WC-type tantalum arsenide
functional: PBEsol
compression modulus: 188 GPa

InScO3 in R32
functional: HSEsol
calculated E_g: 4.39 eV

BaAgAs in P63/mmc, No. 194
functional: PBEsol
mean atomic volume: 26.9 A^3/atom
experiment: volume = 27.32 Å³/atom (diffraction)

InGaTe2, sheet
functional: PBE+SOC
remark: doubtful
EA: 3.81 eV

MgLa2BiO6 in R-3, No. 148
functional: r²SCAN
mean atomic volume: 14.1 A^3/atom

KLaSn2O6 in P4/mmm, No. 123, at a pressure of 2.5 GPa
functional: r²SCAN
mean atomic volume: 13.2 A^3/atom

bixbyite indium oxide
functional: r²SCAN
conduction-band effective mass: 0.20 m_0
experiment: electron mass = 0.3 m_e (crystalline)

hexagonal close-packed osmium, +2% [11-20] uniaxial strain
functional: r²SCAN
near-Fermi-level density of states (DOS, window half-width ≈ 0.2 eV): 0.566 states/eV per atom
mean magnitude of the group velocity on the Fermi surface: 8.067 10⁵ m/s
elastic strain energy: 10.66 meV atom⁻¹
applied uniaxial stress (σ > 0 for tension): 11.99 GPa

ZrNbCSi in R3m
functional: PET-OMat-S (machine-learned potential)
formation energy per atom: -0.58 eV atom⁻¹

Ti5NiBSi2 in Amm2, No. 38, biaxially strained by +2% in the (001) plane
functional: rSCAN
calculated E_g: 0.00 eV

ordered W0.4Mo0.6 in C2/m, No. 12
functional: r²SCAN
mean atomic volume: 15.8 A^3/atom

FeRhPtAl in Pmmm, No. 47, at a pressure of 3 GPa
functional: PBEsol
longest center-to-vertex distance in the Rh coordination polyhedron: 2.813 Å
relative change in volume ΔV/V_0: -1.350 %

NaYAsBr in P4/mmm, No. 123, biaxially strained by -1% in the (001) plane
functional: PBEsol
lowest q = 0 optical phonon frequency ν_opt (minus sign if imaginary): 62.04 1/cm

beta-titanium tribromide, biaxially strained by +3.6% in the (0001) plane
functional: LDA
calculated E_g: 0.00 eV

AgCu2Br3 in Cmcm, No. 63
functional: MACE-MPA-0 (machine-learned potential)
formation energy per atom: -0.34 eV atom⁻¹

ordered LiTa0.5Nb0.5O3 in Fm-3m, No. 225
functional: HSE06@PBE
calculated smallest direct gap: 3.840 eV

BaNiF4 (barium nickel fluoride) in Cmc21, No. 36, -0.75% [100] uniaxial strain
functional: vdW-DF
remark: doubtful
conduction-band effective mass: 1.82 m_0

cubic barium titanate in Pm-3m, No. 221, uniaxial [001] strain of +2%, laterally clamped
functional: GW (G0W0 from PBE)
calculated smallest direct gap: 3.153 eV
experiment: unstrained BaTiO3 (Pm-3m): band gap = 3.41 eV (thermal gap from high-temperature equilibrium conductivity (above 600 C), conductivity minimum vs PO2)

LiLaIn6 in P4/mmm, No. 123, +1% [110] uniaxial strain
functional: MACE-MPA-0 (machine-learned potential)
lowest q = 0 optical phonon frequency ν_opt (minus sign if imaginary): 46.37 1/cm

cubic strontium stannate in Pm-3m, No. 221, -2% [111] uniaxial strain
functional: PBE
mean atomic volume: 13.8 A^3/atom
experiment: unstrained SrSnO3 (Pnma): volume = 13.13 Å³/atom (diffraction)

In2Ga3N5 in R3m, -3.6% biaxial strain in the (0001) plane, other dimensions held
functional: PBEsol
mean nearest-neighbour (NN) spacing: 1.954 Å
shortest Ga–neighbor distance in the first coordination shell: 1.883 Å
longest center-to-vertex distance in the Ga coordination polyhedron: 1.950 Å

Cu3Au3Sn2 in Amm2, No. 38
functional: PBEsol
near-Fermi-level density of states (DOS, window half-width ≈ 0.2 eV): 0.268 states/eV per atom

H2O in P42nm, +2.4% uniaxial strain along [001]
functional: rev-vdW-DF2
conduction-band effective mass: 0.45 m_0

VTaC2 in P-6m2, No. 187
functional: PBEsol
lowest q = 0 optical phonon frequency ν_opt (minus sign if imaginary): 187.8 1/cm